## OsAl2 in I4/mmm
MS2 results
lattice constant a: 3.150 Å
lattice constant c: 8.314 Å
observed: a = 3.162, c = 8.302 Å

## wakefieldite (YVO4)
vdW-DF3-opt2 results
lattice constant a: 7.130 Å
lattice constant c: 6.284 Å
observed: a = 7.12, c = 6.29 Å (zircon)

## TlTiO(PO4) in Pna21
PBE results
lattice constant a: 13.121 Å
lattice constant b: 6.576 Å
lattice constant c: 10.695 Å
observed: a = 12.906, b = 6.468, c = 10.519 Å (293 K, diffraction, on the paper's own axes)

## scheelite-type BaWO4
r²SCAN0 results
lattice constant a: 5.628 Å
lattice constant c: 12.608 Å
observed: a = 5.604, c = 12.708 Å (X-ray powder diffraction)

## A15 Nb3Sn in Pm-3n
PBE+D3 results
lattice constant a: 5.255 Å
observed: a = 5.289 Å

## pyrite-type RuS2 in Pa-3
SCAN results
lattice constant a: 5.624 Å
observed: a = 5.6 Å (pyrite, 298 K, X-ray diffraction)

## Cs2Sb in Pnma
PBE results
remark: it relaxed far from the starting structure
lattice constant a: 16.647 Å
lattice constant b: 6.542 Å
lattice constant c: 11.259 Å
observed: a = 15.985, b = 6.319, c = 10.995 Å (diffraction, on the paper's own axes)

## NaCl-type SnTe
optB86b-vdW results
lattice constant a: 6.358 Å
observed: a = 6.314 Å

## Na2SrGeS4 in R3c
PBEsol results
lattice constant a: 23.479 Å
lattice constant c: 6.900 Å
observed: a = 23.543, c = 6.946 Å (296 K, diffraction)

## Li2Pd3B in P4332
PBE results
lattice constant a: 6.818 Å
observed: a = 6.7 Å (polycrystal, electron diffraction)

## B20 CoSi
BEEF-vdW results
lattice constant a: 4.436 Å
observed: a = 4.447 Å (FeSi type (B20), X-ray diffraction)

## B2 ScPd
PBE0 results
lattice constant a: 3.300 Å
observed: a = 3.283 Å (experimental lattice constant quoted from earlier work)